First-principles data

ZrWO5 (I4mm) / DFT-PBE / cell volume per atom 19.7 Å3/atom
FeMoSi2 (P21), -1% biaxial strain in the (001) plane / MACE-MPA-0 (machine-learned potential) / cell volume per atom 12.9 Å3/atom
wurtzite HgTe (P63mc), on the lattice of CdTe / PET-OMAD-S (machine-learned potential) / Hill shear modulus 10.36 GPa / polycrystalline Young's modulus (Hill) 28.68 GPa / elastic stiffness constant C11 55.84 GPa / elastic stiffness constant C12 38.97 GPa / elastic stiffness constant C13 28.68 GPa / elastic stiffness constant C33 67.25 GPa; vs experiment: unstrained HgTe (F-43m): shear modulus = 14.7 GPa, Young's modulus = 39.4 GPa (290 K, Hill average from single-crystal stiffnesses)
HgSTeZn (Pmm2, orthorhombic), -0.8% (001) biaxial strain / PET-OMat-S+D3(BJ) (machine-learned potential) / cell volume per atom 26.7 Å3/atom
MoSb2W (P-3m1, trigonal) / MACE-MPA-0 (machine-learned potential) / cell volume per atom 21.6 Å3/atom
Ni3Ag3Sn2 (Amm2) / vdW-DF-cx / cell volume per atom 15.5 Å3/atom
α-quartz O2Si (P3_221, trigonal), -1% (0001) biaxial strain / DFT-PBEsol / cell volume per atom 12.6 Å3/atom; vs experiment: unstrained O2Si (P3221): volume = 12.58 Å³/atom (298 K, diffraction)
WSSe, sheet, +4% uniaxial strain along a shortest lattice vector, other dimensions held / WC / CBM depth below vacuum 4.10 eV
SiGe (Pm) / GFN1-xTB (tight binding) / cell volume per atom 23.1 Å3/atom
ZrSn3S4Se4 (P3m1), +1.2% biaxial strain in the (0001) plane / optB86b-vdW / calculated E_gap 0.25 eV
spinel CdCr2Se4 (Fd-3m), +2% uniaxial strain along [111] / RPBE / maximum atom-resolved spin moment 2.855 Bohr magnetons
wurtzite BN, -1.6% (11-20) biaxial strain / DFT-PBEsol / directionally averaged hole effective mass (harmonic mean) 0.690 mₑ / strain energy 10.41 meV per atom / mean in-plane normal stress in the tension-positive convention -17.68 GPa